Calculated properties

LDA gives intermetallic RuFeNiAl (space group F-43m) a net spin moment of 1.0 μB/atom.
LDA gives YGaAl2N4 (space group P3m1) a formation energy per atom of -1.4 eV atom⁻¹.
WC predicts that NiAs-type MoN (uniaxial strain ∥ [0001]: +1%, transverse dimensions constant) has a density of states within about 0.2 eV of the Fermi energy of 0.822 states/eV per atom and a Fermi-surface average of v<sub>F</sub> of 3.539 10⁵ m/s.
PBE predicts that η-carbide Mn<sub>3</sub>Mo<sub>3</sub>C has a formation energy per atom of -0.1 eV atom⁻¹.
MACE-MPA-0 (machine-learned potential) predicts that La2In (space group P63/mmc) has a formation energy per atom of -0.4 eV atom⁻¹.
rSCAN gives Mo2SSe2Te (space group P3m1) (+1.5% biaxial strain in the (0001) plane) a directionally averaged hole effective mass (harmonic mean) of 0.830 m₀.
MACE-MPA-0 (machine-learned potential) predicts that PtNiSi2 (space group Pmn21) (+3% biaxial strain in the (010) plane) has an energy difference ΔE with respect to the unstrained lattice of 15.92 meV per atom and a direction-averaged in-plane stress σ<sub>ip</sub> (positive for tension) of 5.939 GPa.
PET-OMAD-S (machine-learned potential) gives sodium bismuth selenide (Na<sub>3</sub>BiSe<sub>4</sub>) (space group I-43m) a Hill shear modulus of 7.18 GPa, an E<sub>VRH</sub> of 19.49 GPa, an elastic stiffness constant C<sub>11</sub> of 34.45 GPa, an elastic stiffness constant C<sub>12</sub> of 16.80 GPa, an elastic stiffness constant C<sub>44</sub> of 6.26 GPa and a ν (Hill average) of 0.357.
Measurements on PtSi (Pnma) find a volume of 14.95 Å³/atom (diffraction). PBE predicts that platinum silicide (PtSi) (space group F-43m) has an average volume per atom of 20 Å^3/atom.
PBEsol predicts that WSTe (space group R3m) (+0.75% shear strain between [0001] and [1-100]) has a calculated minimum direct energy gap of 1.647 eV.
PBE predicts that intermetallic NbMo (space group Cmmm) has a unit cell dimension a of 3.225 Å, a lattice parameter b of 4.593 Å, a c of 4.522 Å, a density ρ of 9.364 g cm⁻³ and a nearest-neighbor distance averaged over all atoms of 2.777 Å.
PBEsol predicts that NbVCN (space group Pmm2) has a formation energy per atom of -0.8 eV atom⁻¹.
MACE-MPA-0 (machine-learned potential) predicts that titanium iridium oxide (TiIrO<sub>4</sub>) (space group Cmmm) (uniaxial strain ∥ [001]: +1.5%, transverse dimensions constant) has an energy difference ΔE with respect to the unstrained lattice of 2.879 meV per atom and a tension-positive uniaxial stress of 5.501 GPa.
r2SCAN+rVV10 gives Ge<sub>2</sub>SbBiTe<sub>5</sub> (space group P3m1) an average volume per atom of 31 Å^3/atom.
PBEsol gives titanium tantalum niobium nitride (TiTaNb<sub>2</sub>N<sub>4</sub>) (space group P4/mmm) a unit cell dimension a of 3.073 Å, a c of 8.650 Å, a density ρ of 9.566 g cm⁻³, a nearest-neighbor distance averaged over all atoms of 2.134 Å, a shortest N–neighbor distance in the first coordination shell of 2.112 Å and a maximum first-shell bond length around nitrogen of 2.213 Å.
PBEsol predicts that calcium strontium tantalum oxide (CaSrTa<sub>2</sub>O<sub>6</sub>) (space group P4/mmm) has a formation energy per atom of -2.9 eV atom⁻¹.